C6H4Br2O (P21/c): calculated and measured properties

### Volume
| source | value | notes |
|---|---|---|
| r2SCAN+rVV10 | 12.88 Å³/atom | calculated |
| measured | 13.47 Å³/atom | 150 K, diffraction |